| compound | symmetry | system | theory | remark | result | observed |
|---|---|---|---|---|---|---|
| full-Heusler Co₂FeAl | - | - | GGA-PBEsol | - | mean Fermi velocity ⟨vF⟩ 5.974 10⁵ m/s; largest local magnetic moment (spin contribution) 2.689 μB | CoFe0.5Al0.5 (Pm-3m): ordered moment = 2.68 μB (film, 10 nm, for Fe, 300 K, XMCD sum rules) |
| ordered ScAs₀.₅P₀.₅ | P4/mmm | - | HSEsol | - | theoretical band gap 0.00 eV | - |
| BaSrTi2O6 | Cm | - | GGA-PBEsol | - | unit-cell parameter a 5.593 Å; cell parameter along the b axis 5.584 Å; unit-cell edge length c 7.891 Å | - |
| (101̄0) layered hexagonal aluminium nitride surface | P6₃/mmc | 11.4 Å thick layer | r²SCAN | - | ionization potential (IP) 4.80 eV | AlN (P63mc): ionisation energy = 9.5 eV (air-exposed epitaxial film, unchanged after sputter and anneal, synchrotron ARUPS) |
| ordered SnS₁.₅Te₀.₅ | Ima2 | nitrogen substituting for sulfur (N(S)) (site 1 of 2), site fraction 1/12 | r²SCAN | - | unit-cell parameter a 7.293 Å; cell parameter along the b axis 10.88 Å; unit-cell edge length c 7.526 Å; average distance from the dopant site to its 3 nearest neighbors 2.124 Å; relative change in volume per atom -5.113 % | - |
| HfSnS₄ | Imma | - | PET-OMAD-S (machine-learned potential) | without LO-TO splitting | highest optical phonon frequency at Γ 328 cm⁻¹ | - |
| ordered Sc₀.₂₅In₀.₂₅Al₀.₅N | P3m1 | neutral scandium-site vacancy (V(Sc)), 32 atoms per supercell, pure elements as reference | SCAN | doubtful: it includes the strain energy of another functional's geometry | formation enthalpy 9.52 eV | - |
| ordered Sn₀.₅Ge₀.₂₅Si₀.₂₅ | P3m1 | neutral germanium-site vacancy (V(Ge)) (next to 3 Si and 1 Sn), simulation box of 32 atoms | r²SCAN | - | average outward displacement of the defect's nearest neighbors -0.512 Å; maximum atomic displacement in the host lattice 2.046 Å | - |
| Al₃PAsSb | P3m1 | - | HSE06@PBE | - | theoretical max. energy gap near EF 1.147 eV; theoretical HOMO-LUMO gap 1.147 eV | - |
| HfPtBi | I4mm | neutral Pt-on-Bi antisite, 27-atom cell | GGA-PBE | - | electronic DOS in a window of about ±0.4 eV centered on the Fermi energy 0.434 states/eV per atom | - |
| Cs₂TeSeO₈ | I4̄m2 | - | r²SCAN | - | V/N 21.1 A^3/atom | - |
| As4P3I3 | Cm | sheet, 1 layer | DFT-LDA | doubtful: it includes the strain energy of another functional's geometry | ΔHf 0.17 eV atom⁻¹ | - |
| (110) GaB₂As₃ surface | Cmc2₁ | 10.7 Å thick layer | PBE+D4 | - | CBM depth below vacuum 3.82 eV | - |
| (010) TaPO surface | P2₁/c | 8.5 Å thick layer | r²SCAN | - | work function Φ 4.54 eV | - |
| PdAu | R3̄m | neutral gold-site vacancy (V(Au)), biaxially strained by -0.5% in the (0001) plane ({111} in cubic notation), cell of 32 atoms | GGA-PBEsol | - | average outward displacement of the defect's nearest neighbors -0.050 Å; maximum atomic displacement in the host lattice 0.072 Å | - |
| dhcp aluminium | - | - | PBE+rVV10L | - | electronic DOS in a window of about ±0.4 eV centered on the Fermi energy 0.395 states/eV per atom | - |